Compound, Space group, Method, Remark, Result, lab value
TlGdOSe, P4/nmm, HSE, -, calculated smallest direct gap 1.63 eV, -
K2HoPuO6, Fm-3m, HSE, 4f levels left out, calculated smallest direct gap 3.18 eV, -
triclinic C₁₄H₂₆N₄, P1̄, HSE, -, calculated smallest direct gap 3.49 eV; calculated band gap with SOC 3.37 eV, -
monoclinic C₅H₄O₂N₂, P2₁, HSE, -, calculated smallest direct gap 4.33 eV; calculated band gap with SOC 4.32 eV, -
K2Mn3V2O8(CO3), P63/m, HSE, -, calculated smallest direct gap 3.34 eV, -
tetragonal Ba₂ScO₃Cl, P4/nmm, HSE, -, calculated smallest direct gap 5.22 eV; calculated band gap with SOC 4.95 eV, -
tetragonal K₂CaCeF₈, I4̄m2, HSE, -, calculated smallest direct gap 4.69 eV; calculated band gap with SOC 4.52 eV; calculated min. direct gap (incl. SOC) 4.54 eV, -
monoclinic La₂ZnRuO₆, P2₁/m, r²SCAN, -, calculated smallest direct gap 0.70 eV, -
monoclinic BaSe₂S, Cc, HSE, -, calculated smallest direct gap 2.92 eV; calculated band gap with SOC 2.55 eV, -
TeS2, C2, HSE, -, calculated smallest direct gap 2.23 eV; calculated band gap with SOC 1.77 eV; calculated min. direct gap (incl. SOC) 2.16 eV, -
rhombohedral NaCd₄P₃, R3̄m, HSE, -, calculated smallest direct gap 0.65 eV; calculated band gap with SOC 0.63 eV, "NaCd4P3 (R-3m): band gap 1.0 eV (nanostructure, diffuse reflectance)"
Cs2CeMg3Cl12, R-3m, HSE, -, calculated smallest direct gap 2.25 eV; calculated band gap with SOC 2.17 eV, -
orthorhombic ordered CdTe₀.₇₅S₀.₂₅, Pmm2, GW (G0W0 from r²SCAN), -, calculated smallest direct gap 1.56 eV; QP renormalization factor Z_VBM 0.77; quasiparticle residue at the bottom of the conduction band 0.80; calculated band gap with SOC 1.38 eV; calculated min. direct gap (incl. SOC) 1.38 eV, -
orthorhombic NaTlBr₄, Cmcm, HSE, -, calculated smallest direct gap 2.65 eV; calculated band gap with SOC 2.54 eV; calculated min. direct gap (incl. SOC) 2.54 eV, -
Li2Cu3(SeO3)2(SeO4)2, C2/c, r²SCAN, -, calculated smallest direct gap 1.57 eV, -
Rb2PuI4Cl2, C2/m, r²SCAN+U, -, calculated smallest direct gap 0.82 eV; calculated band gap with SOC 0.87 eV, -
trigonal CsK₃Na₂As₂, P3m1, HSE, -, calculated smallest direct gap 0.80 eV; calculated band gap with SOC 0.73 eV, -
orthorhombic K₅OBr₂Cl, Immm, HSE, -, calculated smallest direct gap 2.48 eV; calculated band gap with SOC 2.48 eV, -
Cs2RbSnF6, R-3m, r²SCAN, -, calculated smallest direct gap 2.66 eV; calculated band gap with SOC 2.58 eV, -
monoclinic Rb₃Ac₂BiS₆, C2/m, r²SCAN+rVV10, -, calculated smallest direct gap 3.41 eV; calculated band gap with SOC 2.72 eV, -
tetragonal NdMnPO, P4/nmm, r²SCAN, 4f levels left out, calculated smallest direct gap 1.23 eV, -
triclinic SrCa₂Si₃O₉, P1̄, HSE, -, calculated smallest direct gap 6.46 eV; calculated band gap with SOC 6.46 eV, -
monoclinic TmPaS₄, P2/m, HSE, 4f levels left out, calculated smallest direct gap 2.63 eV; calculated band gap with SOC 2.17 eV; calculated min. direct gap (incl. SOC) 2.43 eV, -
ZnBe3O4, I-42m, GW (G0W0 from r²SCAN), -, calculated smallest direct gap 7.55 eV; QP renormalization factor Z_VBM 0.81; quasiparticle residue at the bottom of the conduction band 0.85; calculated band gap with SOC 7.55 eV; calculated min. direct gap (incl. SOC) 7.55 eV, -